Cd2AsPTe6 [#8], uniaxial strain ε = +1.5% along [010]; PBE+D3(BJ); volume 30.7 Å³/atom
FeAu7 [#139], uniaxial strain ε = +2% along [110]; PBEsol; volume 16.6 Å³/atom
CdHg2Zn3O6 [#8]; PBEsol; volume 14.1 Å³/atom
ordered Ta0.5Nb0.5C [#166]; AM05; volume 11.0 Å³/atom
W2MoSi6 [#21], -1.2% (100) biaxial strain; PBEsol; volume 13.0 Å³/atom
indium(II) telluride (InTe) [#194], -2.4% (0001) biaxial strain; PBE+D3; volume 35.9 Å³/atom; vs observed: unstrained InTe (Fm-3m): volume = 29.22 Å³/atom (diffraction)
TaVN2 [P-6m2], -2.4% biaxial strain in the (10-10) plane; PBE; volume 9.5 Å³/atom
Pb2HfNbO6 [#225]; PBEsol; volume 13.6 Å³/atom
TiMoCoAl [#47], +3% (010) biaxial strain; PBE; volume 14.5 Å³/atom
Hf2W2AlC3 [#164], -1.5% (0001) biaxial strain; PBE; volume 13.1 Å³/atom
AgAlZr2O6 [#123]; MACE-MPA-0 (machine-learned potential); volume 13.7 Å³/atom
ordered Hf0.2Ti0.8N [#87], -3% (100) biaxial strain; PBEsol; volume 9.4 Å³/atom